{"formula": "LaBiTe2F2", "sg": "P3m1, trigonal", "case": "2/2 superlattice", "xc": "DFT-PBEsol", "volume [Å3/atom]": 27}
{"formula": "Ta3Ti3BSi2", "sg": "P31m, trigonal", "case": "2/2 superlattice", "xc": "DFT-PBE", "volume [Å3/atom]": 15}
{"formula": "Mg3In3SiGe", "sg": "P1, triclinic", "case": "2/2 superlattice", "xc": "PET-MAD-S 1.6 (machine-learned potential)", "volume [Å3/atom]": 23}
{"formula": "SnPbSi2CGe3", "sg": "Pm", "case": "2 + 2 superlattice", "xc": "DFT-PBE", "volume [Å3/atom]": 24}
{"formula": "CsK3Cd2Hg2Sb4", "sg": "P2/m, monoclinic", "case": "2/2 superlattice", "xc": "PET-MAD-S 1.6+D3(BJ) (machine-learned potential)", "volume [Å3/atom]": 35}
{"formula": "cubic Laves phase SrPd2", "xc": "DFT-PBE", "volume [Å3/atom]": 21, "experiment": "volume = 19.77 Å³/atom (diffraction)"}
{"formula": "SbAsS2I2", "sg": "Pmc21", "case": "4 + 4 superlattice", "xc": "PET-OMat-S+D3(BJ) (machine-learned potential)", "volume [Å3/atom]": 28}
{"formula": "hcp Ag", "sg": "P63/mmc", "xc": "DFT (LDA)", "volume [Å3/atom]": 16, "experiment": "volume = 17.81 Å³/atom (diffraction)"}
{"formula": "ordered RhSi0.5Ge0.5", "sg": "Pmc2_1, orthorhombic", "case": "3/3 superlattice", "xc": "DFT-PBEsol", "volume [Å3/atom]": 14}
{"formula": "B1 hafnium nitride", "xc": "PET-OMat-S (machine-learned potential)", "volume [Å3/atom]": 12, "experiment": "volume = 11.53 Å³/atom (diffraction)"}
{"formula": "Cd4S2TeSe", "sg": "I-42m", "xc": "DFT-PBEsol", "volume [Å3/atom]": 28}
{"formula": "Pt3SnPbTeS", "sg": "R3m, rhombohedral", "case": "2/2 superlattice", "xc": "DFT-PBE", "volume [Å3/atom]": 23}
{"formula": "Ta3AsP2", "sg": "Imm2, orthorhombic", "xc": "SevenNet-0 (machine-learned potential)", "volume [Å3/atom]": 17}
{"formula": "CoPd intermetallic", "sg": "P-3m1, trigonal", "case": "2/2 superlattice", "xc": "DFT-PBEsol", "volume [Å3/atom]": 13}
{"formula": "TiSnSe2S2", "sg": "P3m1", "case": "2 + 2 superlattice", "xc": "PBE+D3(BJ)", "volume [Å3/atom]": 22}
{"formula": "NiIr", "sg": "Pmmn", "case": "2 + 2 superlattice", "xc": "PET-OMat-S (machine-learned potential)", "volume [Å3/atom]": 13}
{"formula": "HfTiSe2Te2", "sg": "P3m1", "xc": "DFT (LDA)", "volume [Å3/atom]": 24}
{"formula": "Ta2Mo2CN", "sg": "P2/m, monoclinic", "xc": "DFT (r2SCAN)", "volume [Å3/atom]": 13}
{"formula": "MgPtTlSi", "sg": "P63mc", "xc": "PET-OMAD-S (machine-learned potential)", "volume [Å3/atom]": 21}
{"formula": "HfSn3Se4S4", "sg": "Cm, monoclinic", "case": "2/2 superlattice", "xc": "optB88-vdW", "volume [Å3/atom]": 25}
{"formula": "AlBSb2", "sg": "P-4m2, tetragonal", "xc": "PET-MAD-S 1.6 (machine-learned potential)", "volume [Å3/atom]": 24}
{"formula": "LaGdPt2Bi2 intermetallic", "sg": "P-4m2, tetragonal", "case": "1/1 superlattice", "xc": "DFT-PBE", "volume [Å3/atom]": 27}
{"formula": "potassium tetrafluoroaluminate (KAlF4)", "sg": "I-4m2, tetragonal", "xc": "DFT (r2SCAN)", "volume [Å3/atom]": 15, "experiment": "KAlF4 (P4/mbm): volume = 13.04 Å³/atom (diffraction)"}
{"formula": "HfNbCN", "sg": "R3m, rhombohedral", "case": "2/2 superlattice", "xc": "DFT-PBEsol", "volume [Å3/atom]": 11}
{"formula": "CoIrNi2Cu4 intermetallic", "sg": "Pc, monoclinic", "case": "2/2 superlattice", "xc": "PET-OMat-S (machine-learned potential)", "volume [Å3/atom]": 12}
{"formula": "Hf2Zr2H7O", "sg": "Cmm2, orthorhombic", "case": "1/1 superlattice", "xc": "SevenNet-l3i5 (machine-learned potential)", "volume [Å3/atom]": 10}
{"formula": "InGaAs2", "sg": "P-4m2", "xc": "DFT-PBEsol", "volume [Å3/atom]": 25}
{"formula": "chalcopyrite silver aluminum selenide", "xc": "PET-MAD-S 1.6 (machine-learned potential)", "volume [Å3/atom]": 25, "experiment": "volume = 23.83 Å³/atom (diffraction)"}
{"formula": "ordered PbS0.5Se0.5", "sg": "Pmn2_1, orthorhombic", "xc": "DFT (LDA)", "volume [Å3/atom]": 26}
{"formula": "ordered SnS0.5Se1.5", "sg": "P3m1, trigonal", "xc": "PBE+D3(BJ)", "volume [Å3/atom]": 25}
{"formula": "D0a MoNi3", "xc": "SCAN", "volume [Å3/atom]": 11, "experiment": "volume = 11.90 Å³/atom (diffraction)"}
{"formula": "CuZnO2", "sg": "P3m1", "xc": "DFT-PBE", "volume [Å3/atom]": 12}